Simulation summary

When L12 Pt3Sn is calculated with sX-LDA, the atomic volume is 16 Å³ per atom. Experimentally, it has a volume of 16.00 Å³/atom (diffraction).

We ran HSE06 hybrid DFT on scheelite-type gadolinium orthovanadate and found that its atomic volume is 12 Å³ per atom. In experiments on GdVO4 (I41/amd), the volume is 13.86 Å³/atom (293 K, diffraction).

We ran HSE06 hybrid DFT on ordered ZrTe0.75S0.25 in Pm and found that its atomic volume is 23 Å³ per atom.

We ran HSE06 hybrid DFT on NiPtAl2 in P4/mmm (-1.6% [001] uniaxial strain) and found that its atomic volume is 13 Å³ per atom.

When CaPt2GaGe in I4mm is calculated with SG4, the atomic volume is 18 Å³ per atom.

We ran DFT (PBEsol) on ZrMg2Ga in I4/mmm and found that its atomic volume is 20 Å³ per atom.

We ran PET-OMat-S (machine-learned potential) on ScZr4TiSi4 in P4/m and found that its atomic volume is 18 Å³ per atom.

We ran HSE06 hybrid DFT on SrGa4O7 in C2/c (+0.8% [001] uniaxial strain) and found that its atomic volume is 14 Å³ per atom. In experiments on unstrained SrGa4O7 (C2/c), the volume is 14.11 Å³/atom (diffraction).

When ordered ZnS0.75Se0.25 in Amm2 is calculated with PET-OMAD-S+D3(BJ) (machine-learned potential), the atomic volume is 19 Å³ per atom.

When Zn3Y2Mn in P4/mmm is calculated with r2SCAN meta-GGA, the atomic volume is 20 Å³ per atom.

When MoAs in P-6m2 is calculated with rSCAN, the atomic volume is 16 Å³ per atom.

When Ca2LaSc in P4mm is calculated with WC, the atomic volume is 34 Å³ per atom.